r2SCAN meta-GGA gives Cu2CdO4 (space group I41/a) (temperature: 300) a c-axis lattice thermal conductivity at 300 K from the Boltzmann transport equation with r2SCAN of 10.58 W/m-K. r2SCAN meta-GGA gives Ni₂Pt (space group Immm) a largest site-resolved magnetic moment of 0.90 μ_B, a magnetization of 0.64 T, an absolute value of the spin polarization at E_F of 74 % and a FM stabilisation energy against the most favourable competing order of 69 meV per magnetic atom. r2SCAN meta-GGA gives the (101̄0) Au₅K surface (space group P6/mmm) a surface energy γ of 0.76 J m-2. HSE06 hybrid DFT gives GaZr2SbO8 (space group Immm) a calculated E_gap of 3.62 eV. r2SCAN meta-GGA gives Li4MgZn12Al12 (space group I-43m) a decomposition energy ΔE_d (compound minus competing phases) of 1 meV per atom and a density of states at the Fermi level of 0.19 per eV per atom. r²SCAN+rVV10 gives CdZnInOF5 (space group P21/c) a formation energy from the elements of -2.45 eV per atom. r²SCAN+U predicts that Li₂O₃Ti (space group C2/c) has a calculated minimum direct band gap of 3.10 eV. PBEsol, with HSE06's band energies gives chalcopyrite Sb₂SiZn (carriers: holes) a hole mobility along the highest-mobility axis (full matrix elements) of 1600 cm2/V·s, an in-plane hole mobility (ab plane of a tetragonal, trigonal or hexagonal crystal) of 1200 cm2/V·s, a μ_h along c (tetragonal, trigonal or hexagonal) of 1600 cm2/V·s, a weighted hole mobility μ(m*_DOS/m_e)^(3/2) of 220 cm2/V·s, a hole transport relaxation time τ_h of 240 fs and a magnitude of the Seebeck coefficient at a hole concentration of 10¹⁸ cm⁻³ in that model of 320 μV/K. r²SCAN+rVV10 predicts that ordered Zr₀.₅Ti₀.₅O₂ (space group P2₁) has a formation energy from the elements of -3.54 eV per atom. Experiment gives ZrTiO4 (alloy, Pbcn) a formation enthalpy of -2024 kJ/mol (298.15 K, oxide-melt solution calorimetry). HSE06 hybrid DFT predicts that Al₃FGe₃O₁₂Tl₄ (space group P4̄3n) has a calculated E_gap of 4.85 eV. r2SCAN meta-GGA gives the (21-30) surface of Hf3Se4 (space group P63/m) a surface energy γ of 0.76 J m-2. Boltzmann equation in r²SCAN+rVV10 gives MgCd2Sb6 (space group F222) (temperature: 300) an average lattice thermal conductivity at 300 K from the Boltzmann transport equation with r2SCAN of 1.55 W/m-K, a worst-direction phonon thermal conductivity k_ph at 300 K (Boltzmann transport, r2SCAN) of 1.24 W/m-K, a lattice thermal conductivity anisotropy ratio κ_max/κ_min at 300 K (BTE, r2SCAN) of 1.59 and a mean relative spectral width of the phonon modes at 300 K from Boltzmann transport theory at the r²SCAN level of 2.11 %. r²SCAN+rVV10 gives Cl₃InTa (space group R3̄) a net magnetization of 0.00 μ_B/atom. r²SCAN+rVV10 predicts that OsP₃Ru₂Ti₃ (space group Amm2) has a mass per unit volume of 8.52 g/cc, a decomposition energy ΔE_d (compound minus competing phases) of 11 meV per atom, an E_coh per atom of 6.32 eV per atom and a density of states at the Fermi level of 0.81 per eV per atom. r²SCAN+U predicts that VO(AsO4) (space group Cc) has a r2SCAN+U BTE 4ph share of heat-carrying phonon scattering at T = 300 K of 17.7 %. HSE06 hybrid DFT predicts that Cu2Ti3Nb2O12 (space group P21/c) (no spin) has a calculated E_gap of 1.88 eV. HSEsol predicts that defect chalcopyrite Al₂HgTe₄ has a volume of 31.5 Å³/atom. G0W0 from r²SCAN, with spin-orbit coupling where it matters, averaged at 300 K, over all directions predicts that K2BC3F (space group Pmm2) has a ⟨m_e*⟩ (G₀W₀) of 0.42 m₀. r2SCAN meta-GGA gives FeGdNi₄ (space group Pmma) a volume of 13.8 Å³/atom. r²SCAN+U predicts that O₅VY₂ (space group C2/c) (remark: the magnetic order is undecided) has a largest site-resolved magnetic moment of 0.71 μ_B, a magnetization of 0.10 T and a FM stabilisation energy against the most favourable competing order of 0.0 meV per magnetic atom. HSE06 hybrid DFT gives O₁₄S₂Sm₂Te₂Zn (space group P1̄) (remark: 4f levels left out) a calculated minimum direct band gap of 6.00 eV and a calculated SOC-corrected band gap of 5.80 eV. r²SCAN+rVV10 gives BrCuSeTe (space group P2₁/c) a volume of 26.6 Å³/atom. r2SCAN meta-GGA predicts that the (010) PPb surface (space group Pmma) has a surface energy γ of 0.33 J m-2. r2SCAN meta-GGA predicts that O₂₉Sc₆Si₁₀ (space group P1̄) (remark: without LO-TO splitting) has a maximum zone-center phonon frequency (no LO-TO splitting) of 1202 cm-1.